Calculations on layered trirutile LiNbMoO6 with PBE yield a volume of 12 Å³/atom.
Calculations on Si2(CN2)N2 (P42/m) with r2SCAN yield a volume of 18 Å³/atom.
Calculations on NaLi3Cl4 (Pm-3m) with PBE0 yield a volume of 18 Å³/atom.
Calculations on triclinic CoNbCl6 (No. 1) with r2SCAN+U+rVV10 yield a volume of 24 Å³/atom.
Calculations on tetragonal LiAlSiO4 (No. 82) with r2SCAN yield a volume of 12 Å³/atom. Experimentally, LiAlSiO4 (Pna21) has a volume of 11.54 Å³/atom (diffraction).
With PBE+D3, we obtain for cubic dinitrogen tetroxide (nitrogen(IV) oxide) a volume of 14 Å³/atom. As measured, it has a volume of 12.94 Å³/atom (100 K, diffraction).
Calculations on rhombohedral TlCrS2 (No. 160) with r2SCAN yield a volume of 20 Å³/atom. In experiments on TlCrS2 (R3m), the volume is 19.80 Å³/atom (diffraction).
Calculations on orthorhombic CsVN2 (No. 64) with r2SCAN yield a volume of 21 Å³/atom.